Computed values

- Na$_{2}$Ni$_{3}$S$_{4}$ in Immm: HSE06 calculated band gap 1.60 eV
- Tl$_{3}$SbS$_{3}$ in R3m: r2SCAN+rVV10 calculated band gap 0.72 eV; vs lab value: band gap 1.78 eV (optical spectroscopy)
- iron carbodiimide in P6$_{3}$/mmc: PBE calculated band gap 0.00 eV
- BaAlBO$_{4}$ in P2$_{1}$/c: G0W0 with spin-orbit coupling calculated band gap 7.46 eV
- magnesium boron nitride in P6$_{3}$/mmc: r2SCANh calculated band gap 2.51 eV
- calcium hexafluorotitanate in Fm$\bar{3}$m: DD-r2SCANH calculated band gap 11.32 eV
- AgAl3Te5 in P-4: r2SCAN+rVV10 calculated band gap 1.08 eV
- Ba$_{2}$BeH$_{6}$ in I$\bar{4}$2m: HSE06 calculated band gap 4.05 eV
- NaSiON in Pca2$_{1}$: r²SCAN calculated band gap 4.74 eV
- RbCeTe2 in R-3m: PBE calculated band gap 0.27 eV
- cubic sodium selenoantimonate in I$\bar{4}$3m: HSE06 calculated band gap 1.93 eV
- CuSnF$_{6}$ in P$\bar{1}$: r²SCAN calculated band gap 1.21 eV
- RaBaSiS4 in Pnma: r2SCAN+rVV10 calculated band gap 3.57 eV
- sodium bismuth titanate in R3: DD-r2SCANH with spin-orbit coupling calculated band gap 4.14 eV; vs lab value: Bi0.5Na0.5TiO3 (rhombohedral perovskite, R3c): band gap 3.3 eV
- Cd$_{3}$PCl$_{3}$ in Pm$\bar{3}$m: GW (G0W0@r2SCAN) calculated band gap 0.95 eV; vs lab value: Cd3PCl3 (phase not stated): optical gap 2.7 eV (UV-visible absorption)
- zirconium triselenide in P2$_{1}$/m: HSE06 calculated band gap 1.04 eV; vs lab value: optical gap 1.25 eV (ZrSe3 type)
- Y$_{3}$O$_{3}$ICl$_{2}$ in C2/m: HSE06 calculated band gap 5.62 eV
- HgCdTe2 in Cmmm: HSE06 calculated band gap 0.81 eV
- MgZrIn$_{3}$ in P4/mmm: r²SCAN calculated band gap 0.00 eV
- FeZn11Ga2 in C2/m: PBE calculated band gap 0.00 eV
- Ba$_{2}$HfSnO$_{6}$ in Fm$\bar{3}$m: r2SCANh calculated band gap 5.85 eV
- zinc-blende magnesium selenide: HSE06+D3 calculated band gap 3.81 eV; vs lab value: band gap 4.0 eV (zincblende)
- Rb2PdS3 in C2/c, start: HSE06: GW (G0W0@HSE06) calculated band gap 2.78 eV
- Ba2BeWO6 in R3m: PBE0 calculated band gap 5.77 eV